DFT results

With r2SCAN+rVV10, we obtain for CuZn2InSe4 (space group I-42m) a volume of 23.3 Å^3/atom.
Calculations on TlPbSe2 (space group Cmcm) with r2SCAN+rVV10 (remark: without spin-orbit coupling) yield a calculated bandgap of 0.07 eV.
Calculations on TlZnF₃ (space group Pm3̄m, cubic) with r2SCAN yield a calculated density of 7.75 g/cm^3, a signed distance to the hull of all other phases (positive above) of -8 meV/atom and an atomisation energy per atom of 3.59 eV atom⁻¹.
Calculations on CoAl₃O₆ (space group R3, rhombohedral) with r2SCAN+U yield a formation energy per atom of -2.83 eV atom⁻¹.
With r2SCAN, we obtain for CsHSeO₄ (space group P2₁/c, monoclinic) a calculated bandgap of 4.70 eV.
With PBEsol+Gutzwiller, we obtain for CoNb₃S₆ (space group P6₃22, hexagonal) (bands: pbesol) a Gutzwiller mass enhancement m*/m of 1.16, a γ per f.u. (Gutzwiller) of 16.3 mJ/(mol K²) and a single-component local moment m_rms of the most magnetic site within the Gutzwiller approximation (GA) of 1.65 μB.
Calculations on Mn₂Co (space group I4/mmm, tetragonal) with r2SCAN yield a calculated density of 7.45 g/cm^3, an atomisation energy per atom of 3.96 eV atom⁻¹ and a D(E_F) of 0.151 per eV per atom.
With AFQMC on cohesion (against r2SCAN), we obtain for K2CdZnF6 (space group P4/mmm) an AFQMC correction to the cohesive energy of -0.04 eV atom⁻¹.
Calculations on brucite Mg(OH)₂ (space group P3̄m1, trigonal) with HSE06 yield a calculated minimum vertical gap between the valence and conduction bands of 6.23 eV.
Calculations on Sr₃CrN₃ (space group P6₃/m, hexagonal) with r2SCAN yield a calculated bandgap of 0.00 eV.
With r2SCAN+rVV10, we obtain for Sb2Se2S (space group R-3m) a magnetization M of 0.00 μ_B/atom.
With HSE06, we obtain for InSnTe (space group R3̄m, rhombohedral) a calculated bandgap of 0.33 eV.
Calculations on the (101) surface of BaBS3 (space group P1) with r2SCAN yield a surface energy of 0.36 J m⁻².
With r2SCAN, we obtain for Al2SnO4 (space group Ama2) a first-step weight loss due to O₂ release of 6.8 %.
As measured, Ta2O5 (Amm2) has a band gap of 4.0 eV (powder, diffuse reflectance). With GW (G₀W₀@HSE06), we obtain for Ta2O5 (space group Pnma) (start: HSE06) a calculated bandgap of 5.59 eV.
Calculations on Ni2Pd3 (space group C2/c) with r2SCAN yield a largest atom-resolved magnetic moment of 1.07 μB, a spontaneous magnetization of 0.47 T, a magnitude of the spin polarisation of the Fermi-level density of states of 74 % and a min(E_non-FM) − E_FM of 34 meV per magnetic atom.
With r2SCAN, we obtain for olivine Mn₂GeS₄ an elastic shear modulus of 30 GPa and a Young's modulus of elasticity of 77 GPa.
With r2SCAN, we obtain for Ti₄CN₂ (space group Cmcm, orthorhombic) a compression modulus of 250 GPa.
With r2SCAN+rVV10, we obtain for KNaTe (space group Pnma, orthorhombic) an elastic shear modulus of 12 GPa and a Young's modulus of elasticity of 30 GPa.
With HSE06, we obtain for Rb₂W₂O₇ (space group C2/c, monoclinic) a calculated minimum vertical gap between the valence and conduction bands of 6.10 eV and a calculated SOC-corrected band gap of 6.01 eV.
Calculations on pyrite-type MgSe2 (space group Pa-3) with HSE06 yield a calculated minimum vertical gap between the valence and conduction bands of 2.83 eV.
Calculations on Sc4Ru7Ge6 (space group Im-3m) with r2SCAN yield a compression modulus of 175 GPa.
Calculations on the (11-23) surface of Hf2NiAl3 (space group R-3m) with r2SCAN yield a surface energy of 2.03 J m⁻².
Calculations on a (010)-oriented Co₂GeP surface (space group P2₁/c, monoclinic) (NSP calculation) with r2SCAN yield a surface energy of 1.85 J m⁻².